Ge2SSe (space group Pmc21), -1.5% biaxial strain in the (001) plane by LDA => cell volume per atom 20 Å3/atom
HfMoN2 (space group P-6m2, #187) by PBE => cell volume per atom 11 Å3/atom
CsLiCoF4 (space group P4/mmm) by r²SCAN => cell volume per atom 16 Å3/atom
1T-PtSe2, at 1 gigapascals by PBE+D3(BJ) => cell volume per atom 19 Å3/atom [observed: PtSe2 (P-3m1) at ambient pressure: volume 20.18 Å³/atom (diffraction)]
HfZrNiP (space group P21/m, #11) by MACE-MPA-0 (machine-learned potential) => cell volume per atom 16 Å3/atom
ZnTiRh2 (space group Fm-3m, #225) by r²SCAN => cell volume per atom 14 Å3/atom
TaSiC2 (space group P63mc) by MACE-MPA-0 (machine-learned potential) => cell volume per atom 12 Å3/atom
Zr2HfO6 (space group I4/mmm, #139) by SevenNet-l3i5 (machine-learned potential) => cell volume per atom 11 Å3/atom
Si2GeO6 (space group C2, #5), uniaxial strain ε = -0.5% along [010] by rigid-ion Morse (force field) => cell volume per atom 14 Å3/atom
Ni2GeSi (space group Pmn21, #31) by PBE => cell volume per atom 13 Å3/atom
AgCu3Ni2Sn2 (space group Pm, #6), +2% (001) biaxial strain by r²SCAN => cell volume per atom 15 Å3/atom
InAu3O2 (space group R-3m) by PBEsol => cell volume per atom 19 Å3/atom
LaBiFe2O6 (space group R3, #146) by PET-OMat-S (machine-learned potential) => cell volume per atom 13 Å3/atom
Pb2SeTe (space group P3m1, #156) by PBE => cell volume per atom 41 Å3/atom
LaFe4P12 (space group Im-3) by PBE => cell volume per atom 14 Å3/atom [observed: volume 14.13 Å³/atom (diffraction)]
La2ScTiO6 (space group P4/mmm, #123), at 6 gigapascals by PBE => cell volume per atom 13 Å3/atom